Calculated properties

When cubic VZn3 (space group Pm-3m, #221) (-3% biaxial strain in the (001) plane) is calculated with WC (remark: without LO-TO splitting), the top optical phonon is 322 cm-1. Experiment gives CuGaSe2 (I-42d) a highest zone-centre phonon of 273 cm⁻¹ (chalcopyrite, single crystal, E mode, Raman). We ran SevenNet-0 (machine-learned potential) on chalcopyrite copper gallium selenide (remark: without LO-TO splitting) and found that its top optical phonon is 217 cm-1. When orthorhombic NiCuSn8 (space group C222, #21) is calculated with SevenNet-l3i5 (machine-learned potential) (remark: without LO-TO splitting), the top optical phonon is 134 cm-1. We ran PET-OMat-S (machine-learned potential) on Sb2S2Te (space group I4/mmm) (at 2 GPa) (remark: without LO-TO splitting) and found that its top optical phonon is 279 cm-1. When orthorhombic Cd2HgS3 (space group Imm2, #44) is calculated with Stillinger-Weber (force field) (remark: without LO-TO splitting), the top optical phonon is 374 cm-1. When hexagonal ordered CdS0.5Se0.5 (space group P-6m2, #187) is calculated with PBEsol (remark: without LO-TO splitting), the top optical phonon is 212 cm-1. We ran revPBE+D3(BJ) on cubic Li3As (lithium arsenide) (space group Fm-3m, #225) (remark: without LO-TO splitting) and found that its top optical phonon is 450 cm-1. We ran PBEsol on YAl2N3 (space group P3m1) (remark: without LO-TO splitting) and found that its top optical phonon is 773 cm-1. When trigonal Al2NP (space group P3m1, #156) is calculated with PET-OMAD-S+D3(BJ) (machine-learned potential) (remark: without LO-TO splitting), the top optical phonon is 729 cm-1. Measurements on InAs (P63mc) find a highest zone-centre phonon of 217.2 cm⁻¹ (nanostructure, 78 K, Raman scattering). When wurtzite indium(III) arsenide (space group P6_3mc, #186) is calculated with PBE (remark: without LO-TO splitting), the top optical phonon is 201 cm-1. When orthorhombic In3P2As (space group Imm2, #44) is calculated with PBEsol+D3 (remark: without LO-TO splitting), the top optical phonon is 331 cm-1. When Cd2GeSiO6 (space group R3) (+2.4% uniaxial strain along [0001]) is calculated with PBEsol (remark: without LO-TO splitting), the top optical phonon is 705 cm-1. When cubic ZrCoBi (space group F-43m, #216) (+0.75% uniaxial strain along [110]) is calculated with PBEsol (remark: without LO-TO splitting), the top optical phonon is 223 cm-1. In experiments on unstrained CoSi (B20 cubic, P213), the highest zone-centre phonon is 423.4 cm⁻¹ (single crystal, 40 K, inelastic neutron scattering). When B20 cobalt monosilicide (+1% biaxial strain in the (001) plane, other dimensions held) is calculated with PBE (remark: without LO-TO splitting), the top optical phonon is 411 cm-1. We ran rVV10 on rhombohedral B6N5P (space group R32, #155) (remark: without LO-TO splitting) and found that its top optical phonon is 1411 cm-1. When hexagonal tungsten mononitride (space group P-6m2, #187) (+1.5% uniaxial strain along [11-20]) is calculated with PBE (remark: without LO-TO splitting), the top optical phonon is 460 cm-1. We ran r2SCAN on ScInAl2N4 (space group P3m1) (at 1.5 GPa) (remark: without LO-TO splitting) and found that its top optical phonon is 784 cm-1. When orthorhombic GaAl6SbAs6 (space group Imm2, #44) is calculated with PET-OMAD-S+D3(BJ) (machine-learned potential) (remark: without LO-TO splitting), the top optical phonon is 388 cm-1. When MnP-type IrSi (space group Pnma) is calculated with PBE (remark: without LO-TO splitting), the top optical phonon is 419 cm-1. We ran Stillinger-Weber (force field) on wurtzite CdSe (space group P63mc) (remark: without LO-TO splitting) and found that its top optical phonon is 260 cm-1. We ran PET-OMat-S (machine-learned potential) on orthorhombic YZnIn (space group Imma, #74) (remark: without LO-TO splitting) and found that its top optical phonon is 210 cm-1. When cubic FeSiAs (space group F-43m, #216) is calculated with MACE-MPA-0 (machine-learned potential) (remark: without LO-TO splitting), the top optical phonon is 191 cm-1. When unstrained TiO2 (anatase, I41/amd) is measured, the highest zone-centre phonon is 639 cm⁻¹ (powder, Raman). When anatase (titania) (-1% biaxial strain in the (100) plane) is calculated with GFN1-xTB (tight binding) (remark: without LO-TO splitting), the top optical phonon is 547 cm-1. We ran vdW-DF-cx on rhombohedral Ca2O (space group R-3m, #166) (remark: without LO-TO splitting) and found that its top optical phonon is 285 cm-1. When WNi (space group P4/mmm) (+1.6% biaxial strain in the (001) plane) is calculated with LDA (remark: without LO-TO splitting), the top optical phonon is 216 cm-1. We ran GFN1-xTB (tight binding) on hexagonal W3ZrSe8 (space group P-6m2, #187) (remark: without LO-TO splitting) and found that its top optical phonon is 299 cm-1. When cubic HfMo (space group Pm-3m, #221) (on the lattice of TiMo) is calculated with PET-OMat-S (machine-learned potential) (remark: without LO-TO splitting), the top optical phonon is 219 cm-1. When tetragonal ZnSnSb2 (zinc tin antimonide) (space group I-42d, #122) (+0.8% uniaxial strain along [001]) is calculated with PET-MAD-S 1.6 (machine-learned potential) (remark: without LO-TO splitting), the top optical phonon is 204 cm-1. When trigonal ZrTe2 (zirconium ditelluride) (space group P-3m1, #164) (on the lattice of RhTe2) is calculated with vdW-DF (remark: doubtful: it relaxed to a cell whose proportions differ from the given one's by over 8%; without LO-TO splitting), the top optical phonon is 231 cm-1. Measurements on Ga2O3 (monoclinic beta, C2/m) find a highest zone-centre phonon of 766.7 cm⁻¹ (single crystal, 300 K, Raman scattering). When monoclinic Ga2O3 (gallia) (space group C2/c, #15) is calculated with PBEsol (remark: without LO-TO splitting), the top optical phonon is 757 cm-1. When B2 NiMn is calculated with PBE (remark: without LO-TO splitting), the top optical phonon is 246 cm-1. We ran MACE-MPA-0 (machine-learned potential) on monoclinic Zn2TiSnO6 (space group C2/m, #12) (remark: without LO-TO splitting) and found that its top optical phonon is 704 cm-1.